formula & space group & functional & V/N [Å³/atom] & observed \\
\hline
rhombohedral NaMgAlIrO$_6$ & R3, #146 & r²SCAN+rVV10 & 10.5 & - \\
tetragonal vanadium manganese carbide (V$_4$Mn$_2$C$_3$) & P4/mmm, #123 & DFT (r2SCAN) & 10.5 & - \\
rhombohedral nickel iron aluminum sulfide (NiFeAl$_2$S$_5$) & R3m, #160 & r²SCAN+rVV10 & 18.4 & - \\
GeS & R-3m & r²SCAN+rVV10 & 21.2 & GeS (Pnma): volume = 20.48 Å³/atom (diffraction) \\